Computed values

Calculations on ordered Al1.5Ga0.5O3 (R-3, no. 148) (ordered R-3 structure with 50% unlike-atom pairs) with PET-MAD-S 1.6 (machine-learned potential) yield a volume of 8.8 Å³/atom. With LDA, we obtain for CrPdOSe (Cm, no. 8) a volume of 13.5 Å³/atom. With PET-OMAD-S (machine-learned potential), we obtain for Hg2ZnS2Se (I-4m2) a volume of 24.1 Å³/atom. Calculations on ordered Zr0.5Ti0.5O2 (Pc, no. 7) with SevenNet-l3i5 (machine-learned potential) yield a volume of 11.3 Å³/atom. With PBEsol, we obtain for YAlO3 (Imma) (-2.25% uniaxial strain along [100]) a volume of 9.9 Å³/atom. In experiments on unstrained YAlO3 (P63/mmc), the volume is 12.34 Å³/atom (diffraction). Calculations on Li4Mg (C2/m, no. 12) with MEAM (force field) yield a volume of 21.3 Å³/atom. With r²SCAN+D3(BJ), we obtain for GaAlBN3 (Cm, no. 8) a volume of 9.3 Å³/atom. Calculations on bcc molybdenum (starting from orthorhombic Fmmm) with PBEsol yield a volume of 15.3 Å³/atom. Experimentally, it has a volume of 15.58 Å³/atom (diffraction). Calculations on Mo2Ag2Cu (I4mm, no. 107) with PBE yield a volume of 15.6 Å³/atom. With PBE+D3(BJ), we obtain for ordered Ga0.75Al0.25Sb (Cc, no. 9) a volume of 29.4 Å³/atom. With LDA, we obtain for Si4GeSn3 (P2) a volume of 24.4 Å³/atom. Calculations on Ge13Si (R3m) with r2SCAN yield a volume of 22.6 Å³/atom. With PBEsol, we obtain for Pb2ZrTiO6 (PZT 50/50) (P4/mmm, no. 123) a volume of 13.2 Å³/atom. Calculations on Ba3NAs (Pm-3m, no. 221) (+0.5% [111] uniaxial strain) with PBEsol (remark: doubtful: two programs disagree under PBEsol) yield a volume of 30.6 Å³/atom. With PBEsol, we obtain for Heusler MnRu2Si (Fm-3m, no. 225) a volume of 12.5 Å³/atom. With rigid-ion Morse (force field), we obtain for MgZnAl4O8 (F-43m, no. 216) a volume of 9.4 Å³/atom.